{"formula": "rhombohedral PtNiSe₂", "sg": "R3m", "xc": "PBE+D3(BJ)", "length of lattice vector a [Å]": 3.644, "unit-cell edge length c [Å]": 18.47, "ρ_calc [g/cm^3]": 9.658, "mean distance to the closest neighbouring atom [Å]": 2.372, "mean spacing of neighbouring layers [Å]": 6.157}
{"formula": "SnSiO4", "sg": "Cmmm", "xc": "r2SCAN meta-GGA", "length of lattice vector a [Å]": 6.251, "lattice parameter b [Å]": 6.422, "unit-cell edge length c [Å]": 2.945}
{"formula": "monoclinic Hf₂TiVO₈", "sg": "Pm", "xc": "DFT (PBEsol)", "length of lattice vector a [Å]": 6.202, "lattice parameter b [Å]": 3.869, "unit-cell edge length c [Å]": 9.147}
{"formula": "tetragonal ordered Zr₀.₅Hf₀.₅C", "sg": "P4/mmm", "xc": "DFT (PBEsol)", "length of lattice vector a [Å]": 3.280, "unit-cell edge length c [Å]": 4.638, "ρ_calc [g/cm^3]": 9.777, "mean distance to the closest neighbouring atom [Å]": 2.319, "mean separation ⟨d⟩ between carbon and its 6 closest neighbors [Å]": 2.319}
{"formula": "tetragonal Hf₂CoCu", "sg": "P4/mmm", "xc": "DFT (PBEsol)", "length of lattice vector a [Å]": 4.468, "unit-cell edge length c [Å]": 3.136}
{"formula": "trigonal Te", "sg": "P3₁21", "case": "substitutional P, with 3.7% phosphorus", "xc": "PBE+D3(BJ)", "remark": "doubtful: the k-mesh, or the interpolation on it, may be too coarse", "length of lattice vector a [Å]": 4.349, "unit-cell edge length c [Å]": 5.930, "average bond length at the dopant site (2 nearest neighbors) [Å]": 2.572, "ΔV_atom/V_atom [%]": 0.547}
{"formula": "tetragonal CuAlGeSe₄", "sg": "I-4", "case": "Hg dopant on an Al site, substitution level 1/5", "xc": "DFT (PBEsol)", "length of lattice vector a [Å]": 5.454, "unit-cell edge length c [Å]": 10.76, "average bond length at the dopant site (4 nearest neighbors) [Å]": 2.629, "ΔV_atom/V_atom [%]": 0.663}
{"formula": "trigonal ordered Sn₀.₂Si₀.₈C", "sg": "P3m1", "case": "P dopant on a C site (site 4 of 5), substitution level 1/15", "xc": "DFT (PBE)", "length of lattice vector a [Å]": 3.235, "unit-cell edge length c [Å]": 13.32, "average bond length at the dopant site (3 nearest neighbors) [Å]": 2.233, "ΔV_atom/V_atom [%]": 3.981}
{"formula": "orthorhombic Ta₂O₅", "sg": "Cmmm", "case": "W dopant on a Ta site, substitution level 1/8", "xc": "DFT (PBEsol)", "length of lattice vector a [Å]": 3.830, "lattice parameter b [Å]": 12.99, "unit-cell edge length c [Å]": 3.852, "average bond length at the dopant site (6 nearest neighbors) [Å]": 1.942, "ΔV_atom/V_atom [%]": -0.622}
{"formula": "cubic TiAg₃", "sg": "Pm-3m", "case": "Hf dopant on a Ti site, with 12.5% hafnium", "xc": "DFT (PBEsol)", "length of lattice vector a [Å]": 4.092, "average bond length at the dopant site (12 nearest neighbors) [Å]": 2.904, "ΔV_atom/V_atom [%]": 0.838}
{"formula": "tetragonal BaMn₂P₂", "sg": "I4/mmm", "case": "As dopant on a P site, substitution level 1/10", "xc": "DFT (PBEsol)", "length of lattice vector a [Å]": 3.758, "unit-cell edge length c [Å]": 12.67, "average bond length at the dopant site (4 nearest neighbors) [Å]": 2.348, "ΔV_atom/V_atom [%]": 0.907}
{"formula": "CsTiBr3", "sg": "P63/mmc", "xc": "DFT (PBEsol)", "length of lattice vector a [Å]": 7.685, "unit-cell edge length c [Å]": 5.851, "ρ_calc [g/cm^3]": 4.666, "mean distance to the closest neighbouring atom [Å]": 2.846, "mean separation ⟨d⟩ between titanium and its 8 closest neighbors [Å]": 2.708, "expt.": "a = 7.656, c = 6.357 Å (diffraction)"}
{"formula": "monoclinic ordered Ge₁.₅Si₁.₅N₄", "sg": "Pm", "case": "Sb dopant on a Ge site (site 2 of 3), substitution level 1/6", "xc": "r2SCAN meta-GGA", "length of lattice vector a [Å]": 7.758, "lattice parameter b [Å]": 3.027, "unit-cell edge length c [Å]": 7.819, "average bond length at the dopant site (4 nearest neighbors) [Å]": 2.028, "ΔV_atom/V_atom [%]": 2.085}
{"formula": "orthorhombic CoNiSi₂", "sg": "Pmm2", "xc": "DFT (PBE)", "length of lattice vector a [Å]": 2.907, "lattice parameter b [Å]": 3.320, "unit-cell edge length c [Å]": 4.747, "ρ_calc [g/cm^3]": 6.299, "mean distance to the closest neighbouring atom [Å]": 2.356, "minimum distance between any two atoms [Å]": 2.349}
{"formula": "FeCo2", "sg": "I4/mmm", "xc": "DFT (PBEsol)", "length of lattice vector a [Å]": 2.462, "unit-cell edge length c [Å]": 10.61, "ρ_calc [g/cm^3]": 8.969, "mean distance to the closest neighbouring atom [Å]": 2.425, "minimum distance between any two atoms [Å]": 2.407}
{"formula": "orthorhombic ordered Zr₀.₇₅Hf₀.₂₅O₂", "sg": "Pmm2", "case": "Y dopant on a Zr site (site 1 of 2), substitution level 1/6", "xc": "DFT (PBEsol)", "length of lattice vector a [Å]": 3.612, "lattice parameter b [Å]": 7.244, "unit-cell edge length c [Å]": 5.159, "average bond length at the dopant site (4 nearest neighbors) [Å]": 2.239, "ΔV_atom/V_atom [%]": 2.094}
{"formula": "orthorhombic Zn₃Sn", "sg": "Pmmn", "case": "Ga dopant on a Zn site (next to 3 Sn and 7 Zn), with 4.17% gallium", "xc": "DFT (PBE)", "length of lattice vector a [Å]": 4.234, "lattice parameter b [Å]": 5.449, "unit-cell edge length c [Å]": 6.606, "average bond length at the dopant site (10 nearest neighbors) [Å]": 2.891, "ΔV_atom/V_atom [%]": 0.579}
{"formula": "rhombohedral TiZrCN", "sg": "R3m", "case": "B dopant on a N site (next to 6 Ti), with 12.5% boron", "xc": "r2SCAN meta-GGA", "length of lattice vector a [Å]": 3.191, "unit-cell edge length c [Å]": 31.02, "average bond length at the dopant site (6 nearest neighbors) [Å]": 2.219, "ΔV_atom/V_atom [%]": 1.062}
{"formula": "MnNiSe2", "sg": "R3m", "xc": "rev-vdW-DF2", "length of lattice vector a [Å]": 3.810, "unit-cell edge length c [Å]": 18.71, "ρ_calc [g/cm^3]": 5.750, "mean distance to the closest neighbouring atom [Å]": 2.363, "mean spacing of neighbouring layers [Å]": 6.237}
{"formula": "NiSi", "case": "(001) film, about 11 Å thick", "xc": "DFT (PBE)", "length of lattice vector a [Å]": 4.518, "lattice parameter b [Å]": 4.518, "mean distance to the closest neighbouring atom [Å]": 2.335, "height difference Δz between the highest and lowest atoms [Å]": 9.976}
{"formula": "zinc-blende CdTe", "sg": "F-43m", "xc": "DFT (PBE)", "length of lattice vector a [Å]": 6.596, "ρ_calc [g/cm^3]": 5.556, "mean distance to the closest neighbouring atom [Å]": 2.856, "minimum distance between any two atoms [Å]": 2.856, "expt.": "a = 6.47 Å (zincblende, 300 K), density = 5.8569 g/cm³ (sphalerite, 298 K, X-ray density)"}
{"formula": "Y3AlN4", "sg": "R-3m", "case": "C substituting for N (next to 6 Y), 1 in 16", "xc": "DFT (PBEsol)", "length of lattice vector a [Å]": 3.330, "unit-cell edge length c [Å]": 32.26, "average bond length at the dopant site (6 nearest neighbors) [Å]": 2.426, "ΔV_atom/V_atom [%]": 0.737}
{"formula": "trigonal ordered In₀.₂₅Ga₀.₇₅Se₀.₅S₀.₅", "sg": "P3m1", "case": "Pb dopant on an In site, substitution level 1/4", "xc": "PBE+D3(BJ)", "length of lattice vector a [Å]": 3.772, "unit-cell edge length c [Å]": 16.03, "average bond length at the dopant site (4 nearest neighbors) [Å]": 2.701, "ΔV_atom/V_atom [%]": 1.210}
{"formula": "orthorhombic WGeSi", "sg": "Cmcm", "xc": "DFT (PBE)", "length of lattice vector a [Å]": 4.655, "lattice parameter b [Å]": 8.071, "unit-cell edge length c [Å]": 4.648, "ρ_calc [g/cm^3]": 10.82, "mean distance to the closest neighbouring atom [Å]": 2.650, "minimum distance between any two atoms [Å]": 2.649}
{"formula": "triclinic Ga₆PSb₅", "sg": "P1", "xc": "DFT-LDA", "length of lattice vector a [Å]": 4.198, "lattice parameter b [Å]": 6.901, "unit-cell edge length c [Å]": 11.08}
{"formula": "InBN2", "sg": "P-4m2", "xc": "DFT (PBE)", "length of lattice vector a [Å]": 2.945, "unit-cell edge length c [Å]": 4.697}
{"formula": "monoclinic ordered Sn₀.₂₅Si₀.₇₅", "sg": "P2/m", "case": "P dopant on a Si site (next to 2 Si and 2 Sn), with 8.33% phosphorus", "xc": "r2SCAN meta-GGA", "length of lattice vector a [Å]": 5.605, "lattice parameter b [Å]": 4.030, "unit-cell edge length c [Å]": 8.177, "average bond length at the dopant site (4 nearest neighbors) [Å]": 2.478, "ΔV_atom/V_atom [%]": -0.921}
{"formula": "SnSi5C6", "sg": "R3", "case": "Bi substituting for Sn, 1 in 4", "xc": "DFT (PBEsol)", "length of lattice vector a [Å]": 5.492, "unit-cell edge length c [Å]": 15.55, "average bond length at the dopant site (4 nearest neighbors) [Å]": 2.247, "ΔV_atom/V_atom [%]": 1.077}
{"formula": "monoclinic ordered In₀.₇₅Ga₀.₂₅Se₀.₇₅S₀.₂₅", "sg": "Cm", "xc": "r2SCAN+D3(BJ)", "length of lattice vector a [Å]": 16.81, "lattice parameter b [Å]": 3.896, "unit-cell edge length c [Å]": 6.787, "ρ_calc [g/cm^3]": 5.161, "mean distance to the closest neighbouring atom [Å]": 2.536, "conventional unit-cell parameter β [°]": 98.39}
{"formula": "rhombohedral ordered In₀.₅Ga₀.₅AlSe₃", "sg": "R3", "xc": "DFT (PBEsol)", "length of lattice vector a [Å]": 6.541, "unit-cell edge length c [Å]": 17.61}
{"formula": "TiSi", "sg": "Cmmm", "xc": "DFT (PBEsol)", "length of lattice vector a [Å]": 3.621, "lattice parameter b [Å]": 4.113, "unit-cell edge length c [Å]": 3.790, "ρ_calc [g/cm^3]": 4.470, "mean distance to the closest neighbouring atom [Å]": 2.621, "minimum distance between any two atoms [Å]": 2.621, "expt.": "TiSi (orthorhombic, Pnma): density = 4.34 g/cm³ (printed as specific gravity)"}
{"formula": "orthorhombic HfO₂", "sg": "Pbca", "case": "Zr dopant on a Hf site, with 12.5% zirconium", "xc": "r2SCAN meta-GGA", "length of lattice vector a [Å]": 5.168, "lattice parameter b [Å]": 5.297, "unit-cell edge length c [Å]": 10.15, "average bond length at the dopant site (7 nearest neighbors) [Å]": 2.157, "ΔV_atom/V_atom [%]": 0.284}